When BaRu4Sn6 (space group I-42m) is calculated with r2SCAN, the calculated band gap E_g is 0.00 eV.

We ran HSE06+D3 on Ag2HgGeSe4 (space group #82) and found that its calculated band gap E_g is 0.90 eV.

When Bi3ScO6 (space group #206) is calculated with DD-RSH-CAM with spin-orbit coupling, the calculated band gap E_g is 3.44 eV.

When Zn4Se3S (space group #215) is calculated with evGW0, the calculated band gap E_g is 3.05 eV.

When Cd2ZnS3 (space group Cmc21) is calculated with r2SCAN+rVV10, the calculated band gap E_g is 1.89 eV.

We ran HSE06 on MgScAlO4 (space group C2/m) and found that its calculated band gap E_g is 6.09 eV.

We ran HSE06 on Pb2MgO5 (space group #63) and found that its calculated band gap E_g is 1.44 eV.

When praseodymium pyrosilicate (space group #14) is calculated with HSE06 (remark: 4f levels left out), the calculated band gap E_g is 6.89 eV.

We ran DD-RSH-CAM with spin-orbit coupling on RbZr2Sb3O12 (space group R-3c) and found that its calculated band gap E_g is 7.29 eV.

When CaZn2N2 (space group #164) is calculated with HSE06+D3, the calculated band gap E_g is 2.09 eV. When it is measured, the band gap is 1.8 eV (trigonal P-3m1, powder, 300 K, diffuse reflectance).

We ran an optimally tuned hybrid with spin-orbit coupling on Mg2CdWO6 (space group #4) and found that its calculated band gap E_g is 4.89 eV.

When BiSbTe3 (space group #160) is calculated with HSE06 (remark: without spin-orbit coupling), the calculated band gap E_g is 0.43 eV.